Calculated properties

In the lab, Ba2MnO6Te (Fm-3m) shows a volume of 13.91 Å³/atom (diffraction). SevenNet-l3i5 (machine-learned potential) gives Ba$_{2}$MnO$_{6}$Te in No. 139 (remark: not the ground state) a volume of 14.5 Å³/atom. DFT (r2SCAN) predicts that AlBInSb$_{3}$ in No. 8 (Cm ordered phase, 57% dissimilar pairs) (remark: doubtful: it includes the strain energy of another functional's geometry) has an energy relative to the Cm order with 71% unlike pairs of 7.505 meV/atom. vdW-DF-cx predicts that Cl$_{6}$CsIrMg in No. 149 has a calculated band gap of 2.20 eV. DFT (r2SCAN) predicts that In$_{2}$Te in No. 63 has a density of states within about 0.2 eV of the Fermi level of 0.350 states/eV per atom. DFT-LDA gives HfO$_{2}$Se$_{2}$Zr in No. 25 (10 GPa) (remark: doubtful) a mean electronic relative permittivity of 11.64 and a long-wavelength refractive index (mean over directions) of 3.412. DFT (r2SCAN) predicts that Si4AsN3O2 in P1 (P1 order with 46% unlike pairs) has a volume of 13.5 Å³/atom. Experiment gives unstrained UO3 (Pm-3m) a band gap of 2.17 eV (experimental value quoted from Idriss). DFT (r2SCAN) gives high-pressure uranium(VI) oxide (shear strain of +5.4% between the [100] and [010] directions) a calculated band gap of 2.27 eV. DFT-LDA predicts that Al$_{4}$As$_{3}$In$_{2}$P$_{3}$ in No. 156 (under biaxial strain of +1.5% in the (0001) plane, other dimensions fixed) (remark: doubtful: the result may owe much to the strain of another method's geometry) has a calculated smallest direct gap of 0.773 eV. hybrid DFT (HSE06) gives AgBSe$_{2}$ in No. 15 a calculated smallest direct gap of 2.090 eV and a hole mass (harmonic mean over directions) of 1.108 m_e. r2SCAN+rVV10 gives BSeV in No. 166 a volume of 13.3 Å³/atom. rev-vdW-DF2 gives As$_{2}$TeZn in No. 160 a formation energy of -0.07 eV/atom. Experimentally, unstrained BaTiO3 (tetragonal, P4mm) has a smallest direct gap of 3.13 eV (single crystal, 298 K, from k^2 extrapolation, optical absorption edge). GW (G₀W₀@PBE) predicts that tetragonal BTO in No. 99 (+2.4% [110] uniaxial strain, lateral dimensions fixed) has a calculated smallest direct gap of 3.500 eV. DFT (PBEsol) gives Cu$_{3}$Mo$_{4}$ in No. 69 (uniaxial [001] strain of +3.6%) a volume of 13.8 Å³/atom. PET-MAD-S 1.6 (machine-learned potential) gives AgF$_{6}$Hf in No. 225 an elastic constant C11 of 35.69 GPa, an elastic constant C12 of 90.39 GPa and an elastic constant C44 of 4.87 GPa. DFT (PBEsol) gives MgSn$_{3}$ in No. 221 (remark: without LO-TO splitting) a highest zone-center phonon of 150 cm-1. DFT-LDA predicts that PtNiAl2 in Fm-3m has a density of states within about 0.2 eV of the Fermi level of 0.374 states/eV per atom, a mean Fermi velocity of 8.156 10⁵ m/s, a shear modulus (Hill average) of 55.66 GPa, a Young's modulus (Hill average) of 153.2 GPa, an elastic constant C11 of 230.9 GPa and an elastic constant C12 of 194.6 GPa. When SnSe2 (P-3m1) is measured, the formation enthalpy is -124.7 kJ/mol (298 K). DFT (PBEsol) gives 1T-tin(IV) selenide a formation energy of -0.36 eV/atom. HLE16 gives C$_{13}$H$_{10}$N$_{4}$O$_{5}$ in No. 5 a calculated smallest direct gap of 1.895 eV. r2SCAN+D3(BJ) gives Si2H4O2SSe in Pc a volume of 14.1 Å³/atom. WC gives Be4CdTe5 in I-4m2 an electron effective mass of 0.36 m_e. PBEsol+DMFT predicts that RuZn$_{7}$ in No. 225 has a largest lasting moment of a d shell in the paramagnet of 0.129 μB, a largest instantaneous moment of a d shell of 1.339 μB and a mass enhancement of the quasiparticles of 1.091. PET-OMat-S (machine-learned potential) gives Fe$_{2}$Ge$_{3}$La$_{2}$Si in No. 8 a volume of 19.2 Å³/atom. GFN1-xTB (tight binding) gives GaAl4P2As3 in R3m (+5.4% shear strain between [11-20] and [0001]) an energy relative to the unstrained cell of 5.384 meV/atom and a shear stress of 1.463 GPa. GW (G₀W₀@PBEsol) predicts that ScV$_{2}$ in No. 191 ((0001)-plane biaxial strain: +1%) has a calculated band gap of 0.00 eV. HSE06+D3(BJ) gives HfSn2Te6 in C2/m (remark: doubtful) a density of states within about 0.2 eV of the Fermi level of 0.283 states/eV per atom. DFT (r2SCAN) predicts that CdHgS$_{4}$Zn$_{2}$ in No. 42 has a volume of 22.5 Å³/atom. DFT (r2SCAN) gives fluorine in No. 12 (remark: doubtful) a hole mass (harmonic mean over directions) of 3.900 m_e. EAM (force field) predicts that Ta$_{8}$W in No. 139 has a bulk modulus of 202 GPa. DFT (r2SCAN) predicts that KNaLiAg3P2 in R3m has a median energy of the optical transitions of 2.806 eV. r2SCAN+D3(BJ) gives Bi$_{2}$Se$_{9}$Y$_{4}$ in No. 2 (constrained to the Bi$_{2}$Sb$_{4}$Se$_{9}$ lattice) a mean distance to the nearest neighbour of 2.784 Å and a mean distance from the Y site to its 6 nearest neighbours of 2.864 Å. hybrid DFT (HSE06) gives As$_{2}$BiLa$_{4}$Sb in No. 10 (uniaxial [100] strain of -1.2%) a density of states within about 0.2 eV of the Fermi level of 0.067 states/eV per atom. r2SCAN+rVV10 predicts that HfPt$_{2}$Se$_{5}$Te in No. 156 (remark: without LO-TO splitting) has a highest zone-center phonon of 233 cm-1.